Computed values

Compound, Symmetry, System, Method, Volume [Å³ per atom], measured
BaPdAgGa, R3m, -, r2SCAN+SOC, 25.1, -
SrSnZnSb2, "Cmc2_1, no. 36", -, HSE06 hybrid DFT, 29.7, -
ScAuO2, P63/mmc, -, MACE-MPA-0 (machine-learned potential), 14.2, -
Nb2Mo3, R-3m, at 2 GPa, HSE06 hybrid DFT, 16.1, -
ZrCoNiZn, "F-43m, no. 216", "ε_[111] = +1%, uniaxial", MS-B86bl, 13.7, -
ReRh2, "Cmcm, no. 63", at 2.5 GPa, DFT (PBEsol), 13.6, -
ZrTi2Ga4, "I4/mmm, no. 139", -, DFT (PBEsol), 16.2, -
Hg3SSe2, "Cc, no. 9", -, optB88-vdW, 29.1, -
Al3BSb4, Pmm2, -, HSE06 hybrid DFT, 26.2, -
Al2NP, Pmc21, -4.5% uniaxial strain along [010], r2SCAN meta-GGA, 14.4, -
SrCaZnGa, "F-43m, no. 216", -, SevenNet-0 (machine-learned potential), 27.3, -
D019 WCo3, "P6_3/mmc, no. 194", "ε_[0001] = -3%, uniaxial", BEEF-vdW, 11.5, unstrained WCo3 (P63/mmc): volume = 11.69 Å³/atom (diffraction)
InAl2GaBAs5, "Cm, no. 8", -, MACE-MPA-0 (machine-learned potential), 22.6, -
Ti2AlC MAX phase, -, -, HISS+SOC, 13.5, -
SnSe2, "I4/mcm, no. 140", -, SevenNet-l3i5 (machine-learned potential), 26.6, SnSe2 (P-3m1): volume = 25.64 Å³/atom (diffraction)
IrCd2, Fm-3m, -, N12, 21.1, -
Mg2Y, Fd-3m, -, MS2, 25.8, Mg2Y (P63/mmc): volume = 25.65 Å³/atom (diffraction)
SrMgNiGa, R3m, -, DFT-LDA, 21.5, -
KIrF6, "R-3m, no. 166", -, SevenNet-0 (machine-learned potential), 16.1, -
ordered Ta1.5Nb0.5W, "P4/mmm, no. 123", -, optB86b-vdW, 17.1, -
HfSi3CGe3, "Pmm2, no. 25", -, DFT-LDA, 19.1, -
Nb2Ru3Sn2, R3m, -, B3LYP+SOC, 17.9, -
Hf2AlN, "R-3m, no. 166", -, SevenNet-0 (machine-learned potential), 15.9, -
ordered Al0.75Ga0.25P0.5As0.5, "Amm2, no. 38", "ε_[100] = -0.8%, uniaxial", PET-OMAD-S (machine-learned potential), 21.5, -
Zr2B, "R-3m, no. 166", -, DFT-LDA, 16.1, -
NH4At, "P-43m, no. 215", -, DFT (PBEsol), 13.7, -
ordered Ga0.5Al0.5P, "P2_1/m, no. 11", -, GFN1-xTB (tight binding), 23.1, -
beta-brass (CuZn), "Pm-3m, no. 221", -, r2SCAN meta-GGA, 12.5, volume = 12.77 Å³/atom (diffraction)
chalcopyrite LiInTe2, -, -, DFT (PBEsol), 32.4, -
Na2In3Br2Cl3, "Cm, no. 8", -, DFT (PBEsol), 28.6, -
Ca2PtAu, "P4/mmm, no. 123", -, r2SCAN meta-GGA, 22.2, -
In2Al2As3Sb, R3m, -, r2SCAN meta-GGA, 27.1, -